According to PBE, Pt₄GeSi₃ in Pm, monoclinic (+0.8% [010] uniaxial strain) has a unit-cell parameter a of 5.695 Å, a unit-cell edge length b of 3.678 Å, a unit cell dimension c of 6.030 Å, a theoretical density of 12.32 g/cm³, a mean NN distance of 2.445 Å and a minimum first-shell coordination distance d_min of Pt of 2.416 Å.
According to GW (G0W0 from PBEsol), YNbO₄ (yttrium niobate) in P4̄m2, tetragonal has a theoretical electronic band gap of 3.0 eV. Measurements on YNbO4 (C2/c) find a band gap of 4.4 eV (transmittance).
At the PBE+D3 level, BiPF₁₀ in P1̄, triclinic shows a V/N of 15 A^3/atom.
According to PBE, MgZn₃O₄ in P3m1, trigonal ((0001) plane strained biaxially by -1.2%) (remark: without LO-TO splitting) has a top zone-centre optical mode of 583 cm⁻¹.